compound	symmetry	case	theory	remark	result	lab value
anti-ReO3 copper nitride	-	biaxially strained by +0.8% in the (110) plane	HSE06	-	volume per atom 14.0 Å³ per atom	unstrained Cu3N (Pm-3m): volume = 13.87 Å³/atom (diffraction)
GeSbTe<sub>3</sub>	P2<sub>1</sub>/m	under an applied pressure of 0.5 GPa	r²SCAN+rVV10	-	largest Te–ligand distance in the first coordination shell 3.112 Å; ΔV/V -1.397 %	-
CaLi<sub>2</sub>Si	F-43m	-	GW (G0W0@HSE06)	-	theoretical E<sub>g</sub> 0.80 eV	-
B4N2PAs	P3m1	-	HISS	doubtful	theoretical E<sub>g</sub> 0.68 eV	-